DFT results

We ran HSE06 on intermetallic AuAg2Zn [No. 139] and found that its computed band gap is 0.00 eV. We ran r2SCAN+D3(BJ)-ATM on rubidium bisulfide [No. 11] ((010)-plane biaxial strain: +0.75%) (remark: without LO-TO splitting) and found that its top zone-centre optical mode is 2658 cm-1. When TiRuTe (titanium ruthenium telluride) [No. 216] (lattice fixed to that of ZrRuTe) is calculated with TASK, the computed band gap is 1.17 eV. We ran rev-vdW-DF2 on intermetallic HfPt5 [No. 65] and found that its cell volume per atom is 16.0 Å³ per atom. We ran CAM-B3LYP on chalcopyrite CuInS2 [I-42d] and found that its computed band gap is 3.82 eV. In experiments on it, the band gap is 1.5 eV (optical absorption and thermoreflectance). When Co3AgC (cobalt silver carbide) [No. 221] is calculated with HSEsol, the total magnetic moment per atom is 1.16 μB/atom. When Sc3RuRh2 [P-3m1] is calculated with PET-OMAD-S (machine-learned potential), the cell volume per atom is 16.0 Å³ per atom. When calcite (calcium carbonate) (at a pressure of 4 GPa) is calculated with MS0, the cell volume per atom is 11.9 Å³ per atom. Experiment gives CaCO3 (R-3c) at ambient pressure a volume of 12.27 Å³/atom (diffraction). We ran CHGNet 0.3.0 (machine-learned potential) on intermetallic Pt4AgTiCu4 [No. 47] ((100)-plane biaxial strain: -3%) and found that its energy relative to the unstrained structure is 12.49 meV per atom and its mean in-plane normal stress in the tension-positive convention is -4.406 GPa. We ran SevenNet-0 (machine-learned potential) on Hf2Nb2CN3 [No. 123] and found that its cell volume per atom is 11.5 Å³ per atom. When K3RbBeSb2 (potassium rubidium beryllium antimonide) [No. 160] is calculated with r2SCAN+D3(BJ), the cell volume per atom is 40.5 Å³ per atom. When intermetallic Sc2NiAl [No. 25] is calculated with HSE06, the S-wave velocity of the polycrystalline material is 3.389 km/s and the elastic Debye temperature θ_D is 428.5 K.